cubic Sn6SiO8 [F-43m] / DFT-HSE06 / net magnetic moment μ 0.00 Bohr magnetons per atom
rhombohedral CoNi2Be2Si2 [R-3m] / DFT-r2SCAN / net magnetic moment μ 0.00 Bohr magnetons per atom
TlI [P63/mmc] / r2SCAN+rVV10 / formation energy from the elements -0.59 eV atom⁻¹ [lab value: TlI (II, Cmcm): formation enthalpy = -0.643 eV/atom (298 K)]
SrBrCl [Pnma] / r2SCAN+rVV10 / crystal density 4.15 g/cc / formation energy ΔE_cp relative to the most competing phases -27 meV atom⁻¹ / E_coh per atom 4.29 eV atom⁻¹
rhombohedral ordered In0.5Ga0.5Se [R3m] / r2SCAN+rVV10 / computed Kane energy at the minimum direct band gap 2.60 eV / computed absorption onset offset E_onset − E_g 0.33 eV
triclinic Ba2PbO3 [P-1] / DFT-HSE06 / computed band gap 2.92 eV
tetragonal NaMgBN2 [P4/nmm] / DFT-r2SCAN / atomic volume 15.0 Å³/atom
Mg2CoMoO6 [R3] / a learned potential, quasi-harmonic to first order, on a structure that the potential relaxed and DFT didn't / thermal expansion coefficient along the c axis at 300 K from a machine-learned potential 10.6 ppm/°C
rhombohedral MgTiF6 [R-3] / DFT-r2SCAN / atomic volume 13.2 Å³/atom
tetragonal ScGa2Al3 [P4/mmm] / DFT-PBEsol / net magnetic moment μ 0.00 Bohr magnetons per atom
CsPbPS4 [Pnma] / r2SCAN+rVV10 / atomic volume 27.6 Å³/atom [lab value: volume = 28.09 Å³/atom (293 K, diffraction)]
Ho2CBi [P63/mmc] / linear response in PBEsol / λ_ep 0.54
tetragonal AgAuGa2Te4 [I-4], temperature: 300 / DFT-r2SCAN / r2SCAN-BTE phonon thermal conductivity at 300 K, maximised over all directions 0.50 W/m·K / mean κ_lat at 300 K with no phonon–isotope scattering (r2SCAN phonon BTE) 0.48 W/m·K / mode-averaged phonon linewidth normalized by frequency at 300 K with the r2SCAN meta-GGA 7.7 % / r2SCAN coherence fraction κ_C/(κ_P + κ_C) at 300 K 22 % / four-phonon scattering rate of heat-carrying phonons normalized to their total rate at 300 K (Boltzmann equation, r2SCAN functional) 32 % / κ-weighted median phonon MFP (r2SCAN, BTE, 300 K) 6.0 nm
trigonal Tl4O [P-3m1] / r2SCAN+rVV10 / formation energy from the elements -0.36 eV atom⁻¹
CaNi2Zn3 [P6/mmm] / DFT-r2SCAN / atomic volume 15.4 Å³/atom
tetragonal BaPdSbF [P4/nmm] / the learned potential PET-MAD, at its own relaxed structure and not DFT's / mean atomic volume of the MLFF-optimized structure 23.20 Å³/atom / MLIP formation energy (MLIP-relaxed structures) -2.092 eV atom⁻¹ / ML-potential decomposition energy (negative if stable, all structures relaxed with the same potential) 39 meV atom⁻¹